First-principles data

1. AgRu in P4/mmm: RPA@PBEsol (remark: doubtful: it includes the strain energy of another functional's geometry) enthalpy of formation 0.63 eV per atom
2. NiPdIn2 in Pmm2, (001)-plane biaxial strain: +0.5%: MACE-MPA-0 (machine-learned potential) elastic strain energy 0.425 meV/atom, ⟨σ∥⟩ (tension positive) 0.801 GPa
3. CoPdGeSi3 in R3m, with the lattice vectors of CoNiGeSi3: r2SCAN compression modulus 245 GPa
4. ordered Ga0.6Al0.4P0.8As0.2 in R3m, (0001)-plane biaxial strain: +1%: TPSS calculated minimum direct band gap 1.441 eV
5. Ti2VS2Se4 in P3m1: sX-LDA net magnetic moment μ 0.11 μB/atom
6. MgCdHg2Se4 in P3m1, P3m1 order with 10% unlike pairs: r2SCAN average volume per atom 28.6 Å3/atom
7. NiZrGeAs in P4/nmm, at 2 GPa: PBEsol net magnetic moment μ 0.04 μB/atom
8. ZrIrSi in P2_1/m: HSE06 (remark: doubtful: it includes the strain energy of another functional's geometry) relative energy vs. the P-62m polymorph 15.07 meV/atom
9. CS2 in Pnma: HSE06+D3 calculated minimum direct band gap 4.332 eV, hole effective mass (harmonic mean over directions) 2.127 mₑ
10. C14H14N4O4 in P-1, +1.5% biaxial strain in the (001) plane: r2SCAN+D3(BJ) average volume per atom 9.2 Å3/atom [experiment: unstrained C14H14N4O4 (P-1): volume = 9.93 Å³/atom (298 K, diffraction)]
11. Li2HgSnSSe3 in Cm: LMBJ me* 0.24 mₑ
12. HfNi6Sb in P4/mmm: SevenNet-l3i5 (machine-learned potential) compression modulus 189 GPa